Calculated properties

tetragonal AgTe<sub>2</sub>Y (space group #113) by r2SCAN → V/N 29.9 Å^3/atom
monoclinic C<sub>4</sub>Zr<sub>5</sub> (space group #12) by r2SCAN → ρ 6.37 g cm⁻³, energy above the convex hull of competing phases 8 meV per atom, cohesion energy 7.50 eV atom⁻¹, DOS(E<sub>F</sub>) 0.25 per eV per atom
Zr9C8 (space group P-31m) by r2SCAN → bulk modulus B 203 GPa
SnIr2Te2S (space group Pc) by r2SCAN+rVV10 → ρ 10.67 g cm⁻³, energy above the convex hull of competing phases -4 meV per atom, cohesion energy 4.85 eV atom⁻¹
hexagonal HoMg<sub>2</sub> (space group #194) by r2SCAN (remark: 4f moments left out) → net magnetization 0.00 μ_B/atom
triclinic Hf<sub>9</sub>O<sub>21</sub>TaTl (space group #2) by r2SCAN → average surface energy of the equilibrium crystal shape 0.46 J/m^2, surface area fraction of the dominant form on the equilibrium crystal shape 75 %, particle flatness (Wulff model) 6.03, elongation of the equilibrium morphology 1.06, Wulff crystal sphericity 0.54, energy of formation for a particle 5 nanometres in size -3.481 eV atom⁻¹
cubic Cd<sub>3</sub>HfNi<sub>2</sub> (space group #227) by r2SCAN → net magnetization 0.00 μ_B/atom
orthorhombic Ag<sub>2</sub>CsI<sub>3</sub> (space group #62) by r2SCAN → V/N 41.1 Å^3/atom; vs experiment: volume = 39.52 Å³/atom (diffraction)
rhombohedral Al<sub>3</sub>Sc<sub>2</sub>W (space group #166) by r2SCAN → bulk modulus B 119 GPa
triclinic ClF<sub>32</sub>K<sub>15</sub>N<sub>16</sub>O<sub>16</sub> (space group #1) by r2SCANh → net magnetization 0.00 μ_B/atom
orthorhombic CuN<sub>2</sub>O<sub>6</sub>(010) (space group #36) by r2SCAN+U+rVV10 → IP 7.87 eV
hexagonal HgTe<sub>2</sub>Ti (space group #194) by r2SCAN → V/N 29.7 Å^3/atom
trigonal In<sub>3</sub>Ni<sub>2</sub>(01-12) (space group #164), spin-unpolarized by r2SCAN → vacuum work function 4.56 eV
hexagonal Cu<sub>3</sub>Pt<sub>4</sub> (space group #194) by r2SCAN → formation energy per atom -0.15 eV atom⁻¹
hexagonal HgInMg<sub>6</sub> (space group #187) by r2SCAN → net magnetization 0.00 μ_B/atom
orthorhombic MoO<sub>3</sub> (space group #19) by r2SCAN → formation energy per atom -2.06 eV atom⁻¹; vs experiment: MoO3 (Pnma): formation enthalpy = -712 kJ/mol (298 K)
x-Ca<sub>2</sub>O<sub>4</sub>Si by r2SCAN → bulk modulus B 79 GPa
Ca4MgTe5 (space group R-3m) by r2SCAN → ε<sub>∞</sub> (r2SCAN) 6.20
orthorhombic IrO<sub>4</sub>V(110) (space group #63), on: cation by r2SCAN+U → adsorption energy of NH<sub>3</sub> at a cation site -2.22 eV
rhombohedral Ca<sub>3</sub>LiMg<sub>3</sub>S<sub>7</sub>SeY (space group #160) by PBEsol → calculated smallest valence-to-conduction band separation at the same k-point 2.17 eV
rhombohedral AlCo<sub>7</sub>O<sub>12</sub> (space group #148) by r2SCAN → V/N 8.4 Å^3/atom
Na3Sr2SbO6 (space group Fddd) by r2SCAN → formation energy per atom -2.21 eV atom⁻¹
tetragonal BaGe<sub>2</sub>Ru<sub>2</sub> (space group #139) by r2SCANh → formation energy per atom -0.56 eV atom⁻¹
KPdAs2 (space group P2/m) by r2SCAN+rVV10 → ρ 5.00 g cm⁻³, energy above the convex hull of competing phases 49 meV per atom, cohesion energy 3.34 eV atom⁻¹, DOS(E<sub>F</sub>) 0.19 per eV per atom
monoclinic C<sub>5</sub>Mn<sub>10</sub>Zn<sub>2</sub> (space group #12) by r2SCAN → rigidity modulus 77 GPa, Young's modulus (Y) 193 GPa
monoclinic Cd<sub>8</sub>Hg<sub>4</sub>Mg<sub>3</sub>S<sub>16</sub>Sn (space group #6) by HSEsol → calculated band gap including spin-orbit coupling 0.90 eV, ρ 5.09 g cm⁻³, energy above the convex hull of competing phases 50 meV per atom
orthorhombic In<sub>2</sub>MgN<sub>4</sub>Sn (space group #31) by DD-r2SCANH with spin-orbit coupling → offset of the lowest direct gap above the band gap computed with DD-r²SCANH 0.00 eV
Ir5Ge3 (space group I4/mcm) by r2SCAN → calculated bandgap energy 0.00 eV
triclinic O<sub>31</sub>Se<sub>16</sub> (space group #1), gap: HSE06, wavelength: 589, thickness: 500 by r2SCAN+rVV10 with independent particles and HSE06's gap → absorption coefficient at 589 nm 8.39 per μm, maximum theoretical power conversion efficiency (PCE) of a solar absorber layer 500 nm thick 23.7 %, ion-clamped dielectric constant within the independent-particle approximation (IPA) 4.55
orthorhombic Ba<sub>3</sub>CaHfLi<sub>3</sub>LuO<sub>9</sub> (space group #20) by r2SCAN → net magnetization 0.00 μ_B/atom
Y4Pt2N (space group Pbam) by r2SCAN → formation energy per atom -1.19 eV atom⁻¹
tetragonal Cu<sub>2</sub>O<sub>4</sub>Pb (space group #128) by r2SCAN+U → formation energy per atom -0.72 eV atom⁻¹